| Compound | Symmetry | System | Theory | Ionization potential [eV] | experiment |
|---|---|---|---|---|---|
| CaO3Sn | R-3, rhombohedral | (11-20) facet, d_slab = 11.0 Å | DFT (r2SCAN) | 6.53 | CaO3Sn (Pnma): ionisation energy = 8.207 eV (film, 17 nm, in situ UPS) |
| CdHg2SeTe2 | Imm2 | (100) surface, 4.5 Å film | DFT (r2SCAN) | 5.38 | - |
| CoI2O6 | P2_1, monoclinic | (001) facet, d_slab = 9.3 Å | DFT (PBEsol) | 4.61 | - |
| CaLaPTe | R3m, rhombohedral | (11-20) facet, d_slab = 19.5 Å | HSE12 | 4.44 | - |